First-principles data

Compound; Symmetry; Case; Functional; Result; observed
ordered Al0.75In0.25; No. 139; -; DFT-r2SCAN; volume 18 Å³/atom; -
PbGeBi2Te5; No. 1; -; DFT-PBEsol; "density 7.470 g/cm³; mean distance to the nearest neighbour 2.950 Å; lattice constant a 7.545 Å; lattice constant b 7.625 Å; lattice constant c 11.59 Å; mean distance from Pb to its 6 nearest neighbours 3.181 Å"; -
ordered Cd0.8Zn0.2Te (100) surface; No. 44; 4.6 Å thick; DFT-PBEsol; electron affinity 3.2 eV; -
Ti2NbN3; Immm; (001) surface, 4.5 Å film; DFT-PBE; work function 3.4 eV; -
shandite-type Ni3Sn2S2; No. 166; -; DFT-PBE; density of states within about 0.4 eV of the Fermi level 0.490 states/eV per atom; -
Sn2GeSSe5; No. 8; 2D form, 1 monolayer; DFT-r2SCAN; calculated band gap 0.8 eV; -
tetragonal YBa2Cu3O6; P4/mmm; (101) surface, 7.4 Å film; DFT-r2SCAN; surface energy 1.1 J/m2; -
defect chalcopyrite HgGa2Se4; I-4; Ti substituting for Ga (site 1 of 2), 25% Ti; DFT-PBE; "lattice constant a 5.901 Å; lattice constant c 11.18 Å; mean distance from the doped site to its 4 nearest neighbours 2.466 Å; change in volume per atom 1.963 %"; -
Al3GaSbAs3; R3m; -; GFN1-xTB (tight binding); volume 23 Å³/atom; -
nickel indium antimonide (Ni3In2Sb2); No. 12; (001) slab, 14.9 Å thick; DFT-PBEsol; work function 4.0 eV; -
hexagonal close-packed Lu (0001) surface; -; 8.0 Å thick; DFT-PBEsol; "mean distance to the nearest neighbour 3.301 Å; distance between the film's outermost nuclei 5.266 Å; shortest distance between two atoms 3.301 Å"; -
rutile TiO2; P42/mnm; (100) surface, 9.2 Å film; WC; ionization potential 7.7 eV; TiO2 (P42/mnm): ionisation energy 8.2 eV ((110) face)
aluminum niobium oxide (AlNbO4); No. 30; -; MACE-MPA-0+D3(BJ) (machine-learned potential); bulk modulus 181 GPa; -
thorium platinum silicide (ThPt2Si2); No. 129; -; DFT-r2SCAN; density of states within about 0.2 eV of the Fermi level 0.302 states/eV per atom; -
GeBiSbS4; R3m; Pb substituting for Sb, 1 in 4; DFT (LDA); "calculated widest gap near the Fermi level 0.225 eV; calculated gap between filled and empty levels 0.000 eV"; -
ordered W0.5Mo0.5GeSi (010) surface; No. 65; 12.1 Å thick; DFT-PBE; work function 4.3 eV; -